First-principles data

| Crystal | Symmetry | System | Theory | Remark | Result | measured |
|---|---|---|---|---|---|---|
| ordered In0.2Al0.8P0.2Sb0.8 | I-4, No. 82 | at 1.5 GPa | SevenNet-l3i5 (machine-learned potential) | - | atomic volume 28.4 A^3/atom | - |
| SrCd3Al2 | P6/mmm, No. 191 | - | r2SCAN meta-GGA | - | ρ 5.639 g/cm^3; mean distance to the closest neighbouring atom 2.940 Å; lattice parameter a 6.042 Å; c lattice constant 4.459 Å; mean distance between the cadmium site and the 8 closest atoms 2.926 Å | - |
| AlGaS2Se | Cmc2_1, No. 36 | +0.8% biaxial strain in the (010) plane | HSE06+D3 | - | lattice parameter a 3.692 Å; b-axis lattice constant 19.13 Å; c lattice constant 5.967 Å; ρ 3.779 g/cm^3; mean distance to the closest neighbouring atom 2.308 Å; shortest Ga–X distance (X in the first shell) 2.228 Å | - |
| BaMgLa2O5 | Immm, No. 71 | - | rSCAN | - | average electron effective mass 0.85 m₀ | - |
| Co6Ag | C2/m, No. 12 | - | DFT (PBEsol) | - | atomic volume 11.4 A^3/atom | - |
| CaMgAuSi2 | I-4m2 | - | r2SCAN+rVV10 | - | ΔHf -0.52 eV atom⁻¹ | - |
| CaNi4In2Sn | R-3m, No. 166 | - | v2-sregTM | - | theoretical bandgap 0.00 eV | - |
| MgMnO2 | P21/m | - | PET-OMat-S (machine-learned potential) | - | atomic volume 10.6 A^3/atom | - |
| iridium trifluoride | R-3c, No. 167 | - | HSE06@PBE | - | theoretical bandgap 2.99 eV | - |
| ordered LaZnAl0.75In0.25 | Pm, No. 6 | -1.5% uniaxial strain along [100] | HSE06 hybrid DFT | - | theoretical bandgap 0.00 eV | - |
| Ca4N2HBr | R-3m, No. 166 | - | rMS-RPBEl | - | ΔHf -0.97 eV atom⁻¹ | - |
| HgMg4S5 | I-4 | +4.5% uniaxial strain along [110] | HSE06 hybrid DFT | - | c lattice constant 5.548 Å; ρ 3.241 g/cm^3; mean distance to the closest neighbouring atom 2.464 Å; shortest Hg–X distance (X in the first shell) 2.574 Å; longest Hg bond length in the first coordination shell 2.580 Å; average transverse strain -1.672 % | - |
| Pb2Se3 | R-3c, No. 167 | +0.5% biaxial strain in the (0001) plane | rev-vdW-DF2 | - | atomic volume 31.3 A^3/atom | - |
| FePdPt2Ni4 | P-4m2, No. 115 | at 12 GPa | DFT (PBEsol) | - | mean density of states in a window of roughly ±0.4 eV centred on EF 1.186 states/eV per atom; spin polarization around the Fermi energy -34.61 %; largest single-site spin moment (m_max) 2.821 μB | - |
| Sc2GeTe | P-3m1, No. 164 | - | r2SCAN meta-GGA | - | ρ 5.077 g/cm^3; mean distance to the closest neighbouring atom 2.818 Å; lattice parameter a 3.996 Å; c lattice constant 27.45 Å | - |
| AuAlS2 | P4_2/m, No. 84 | - | mBJ | doubtful | hole effective mass mh* harmonically averaged over directions 1.377 m₀ | - |
| W2Ir3Co3 | P-6m2, No. 187 | +1.5% biaxial strain in the (11-20) plane | DFT (PBEsol) | - | mean density of states in a window of roughly ±0.2 eV centred on EF 0.729 states/eV per atom; spin polarization around the Fermi energy 12.24 %; largest single-site spin moment (m_max) 0.616 μB; strain energy per atom 11.65 meV/atom; average in-plane stress (σxx + σyy)/2 (tensile > 0) 9.514 GPa | - |
| Ni3Cd4 | R-3m | - | MACE-MPA-0 (machine-learned potential) | - | ΔHf 0.20 eV atom⁻¹ | - |
| Ru | Fm-3m | +1% biaxial strain in the (111) plane | EAM (force field) | - | strain energy per atom 7.002 meV/atom; average in-plane stress (σxx + σyy)/2 (tensile > 0) 7.876 GPa | - |
| Ca2Ni3CuSnSi | P3m1, No. 156 | on the lattice of Ca2Ni3CuSiGe | DFT (PBEsol) | - | mean density of states in a window of roughly ±0.2 eV centred on EF 0.530 states/eV per atom; shear modulus (VRH average) 41.11 GPa; Hill Young's modulus EH 106.5 GPa; stiffness matrix element C11 206.7 GPa; stiffness matrix element C12 87.51 GPa; stiffness matrix element C13 40.15 GPa | - |
| MoPt2-type VPt2 | Immm | - | r2SCAN meta-GGA | - | atomic volume 14.4 A^3/atom | volume = 14.39 Å³/atom (diffraction) |
| Na2CuSnCl6 | R3 | at 1 GPa | r2SCAN-L | - | mean density of states in a window of roughly ±0.2 eV centred on EF 0.213 states/eV per atom | - |
| La3In3ZrTe8 | R-3m, No. 166 | - | HSE06 hybrid DFT | - | theoretical bandgap 0.19 eV | - |
| Sc2FeGa4Ge2 | I4/mmm, No. 139 | - | GAM | - | theoretical bandgap 0.00 eV | - |
| InSiTe3 | P-31m, No. 162 | +0.5% biaxial strain in the (0001) plane | rev-vdW-DF2 | - | strain energy per atom 0.396 meV/atom; average in-plane stress (σxx + σyy)/2 (tensile > 0) 0.430 GPa | - |
| ordered Zr2PtZn0.75Hg0.25 | Immm, No. 71 | +3% biaxial strain in the (001) plane | r2SCAN meta-GGA | - | atomic volume 19.2 A^3/atom | - |
| C4Br2F6Te | C2/c | on the lattice of C4Cl2F6Te | r2SCAN+D3(BJ) | - | average electron effective mass 3.41 m₀ | - |
| Ni3AgIn4 | P4/mmm, No. 123 | P4/mmm order with 33% unlike pairs | DFT-LDA | doubtful: it includes the strain energy of another functional's geometry | energy difference ΔE with respect to the Im-3m ordered configuration -30.23 meV/atom | - |
| ZnAl2GeN4 | I-42m, No. 121 | - | optPBE-vdW | - | shear modulus (VRH average) 107.9 GPa; Hill Young's modulus EH 269.3 GPa; stiffness matrix element C11 264.8 GPa; stiffness matrix element C12 132.6 GPa; stiffness matrix element C13 137.8 GPa | - |
| thoreaulite (Ta2SnO6) | - | at 5 GPa | MACE-MPA-0 (machine-learned potential) | - | atomic volume 12.8 A^3/atom | Ta2SnO6 (Cc) at ambient pressure: volume = 12.85 Å³/atom (diffraction) |
| Co3AgAl3 | I4mm, No. 107 | - | r2SCAN meta-GGA | doubtful: it includes the strain energy of another functional's geometry | ΔHf -0.09 eV atom⁻¹ | - |
| RuAgF6 | P-31c, No. 163 | at 20 GPa | HSE06 hybrid DFT | - | lattice parameter a 4.808 Å; c lattice constant 8.862 Å; ρ 6.044 g/cm^3; mean distance to the closest neighbouring atom 1.886 Å; shortest F–X distance (X in the first shell) 1.832 Å; longest F bond length in the first coordination shell 1.832 Å | - |